First-principles data

Crystal  Space group  Case  Functional  Remark  Result  measured
LaAu  Cmcm, No. 63  biaxially strained by -0.5% in the (001) plane  DFT-PBEsol  -  lowest ω_opt(Γ) (< 0 if imaginary) 61.02 1/cm  -
SnSc2Te4  R-3m, No. 166  -  DFT (LDA)  -  volume 29.0 Å^3/atom  -
Ge3Si3N8  R3, No. 146  biaxially strained by -1.6% in the (0001) plane  PET-MAD-S 1.6 (machine-learned potential)  -  volume 10.1 Å^3/atom  -
Pb2TiRuO6  P4/mmm, No. 123  -  DFT-PBE  -  volume 12.6 Å^3/atom  -
YAl2N3  P3m1, No. 156  -  GW (G₀W₀@PBE)  -  calculated band gap 3.13 eV  -
La2CdGeO6  P4/mmm, No. 123  -  PW91  doubtful: it includes the strain energy of another functional's geometry  formation energy from the elements -2.18 eV atom⁻¹  -
NbMoSe4  P-6m2, No. 187  -  optB88-vdW  -  electronic density of states near the Fermi level (within about 0.2 eV) 0.484 states/eV per atom  -
W2MoGe2Si4  Cm  -  PET-OMAD-S (machine-learned potential)  -  lowest ω_opt(Γ) (< 0 if imaginary) 123.1 1/cm  -
In6N5P  Cm, No. 8  -  DFT-PBE  -  volume 17.6 Å^3/atom  -
Pb2SSe  Pmm2  -  revPBE  -  formation energy from the elements -0.60 eV atom⁻¹  -
tetragonal zirconium oxide  -  biaxially strained by +1.5% in the (110) plane  DFT-PBE  -  volume 11.8 Å^3/atom  unstrained ZrO2 (P42/nmc): volume = 11.13 Å³/atom (diffraction)
WMo3Se8  P-6m2, No. 187  under uniaxial strain of +0.5% in the [1-100] direction  DFT (LDA)  -  calculated band gap 0.69 eV  -
hexagonal lanthanum(III) oxide  -  biaxially strained by +1.5% in the (10-10) plane  HSE06@PBE  -  calculated band gap 5.69 eV  unstrained La2O3 (P-3m1): band gap = 6.0 eV
NaCdSb  Pnma  +1.6% biaxial strain in the (001) plane  DFT-PBEsol  -  energy difference ΔE with respect to the unstrained lattice 1.658 meV/atom; ⟨σ∥⟩ (tension positive) 0.763 GPa  -
In5GaSe6  -  sheet, +2.4% biaxial strain in its plane  DFT-PBE  -  average nearest-neighbor distance 2.639 angstrom; vertical distance between the top and bottom atoms 5.185 angstrom; distance from selenium to the closest atom in its first coordination shell 2.535 angstrom; maximum distance from Se to its first-shell neighbors 2.717 angstrom  -
Mg2Zn3O5  R3m  -2.4% biaxial strain in the (0001) plane  DFT-PBE  -  lattice parameter a 3.191 angstrom; c-axis length 40.61 angstrom; D_calc 4.519 g cm⁻³; average nearest-neighbor distance 1.977 angstrom; distance from magnesium to the closest atom in its first coordination shell 1.960 angstrom; maximum distance from Mg to its first-shell neighbors 1.985 angstrom  -
InI  Cmcm  -  DFT-r2SCAN  -  volume 37.9 Å^3/atom  volume = 37.35 Å³/atom (diffraction)
Cu3PS4  Pmn21  -  PBE0  -  calculated band gap 2.92 eV  -
Cs2FeS2  Ibam, No. 72  -  PET-OMat-S (machine-learned potential)  -  volume 32.9 Å^3/atom  -
Cu3Pd3Sb2  I-4m2, No. 119  constrained to the Pt3Pd3Sb2 lattice  DFT-PBE  -  electronic density of states near the Fermi level (within about 0.2 eV) 0.573 states/eV per atom  -
K4NaAgCl6  Cmmm, No. 65  shear strain of +3.38% between the [010] and [001] directions  HSE06@PBE  -  calculated minimum direct band gap 5.158 eV  -
GeGa2Te4  R3m, No. 160  +1.6% biaxial strain in (0001), no Poisson relaxation  rev-vdW-DF2  -  average nearest-neighbor distance 2.825 angstrom; distance from gallium to the closest atom in its first coordination shell 2.762 angstrom; maximum distance from Ga to its first-shell neighbors 3.085 angstrom  -
rubidium aluminate  Fd-3m, No. 227  constrained to the KAlO2 lattice  DFT-PBEsol  -  average nearest-neighbor distance 2.131 angstrom; average distance from the Rb site to its 20 nearest neighbors 3.380 angstrom  -
KBaZrNbO6  F-43m  +1.6% biaxial strain in the (001) plane  DFT-PBEsol  -  D_calc 5.402 g cm⁻³; average nearest-neighbor distance 2.192 angstrom; distance from barium to the closest atom in its first coordination shell 2.906 angstrom; maximum distance from Ba to its first-shell neighbors 2.939 angstrom; (001) out-of-plane strain -0.699 %  -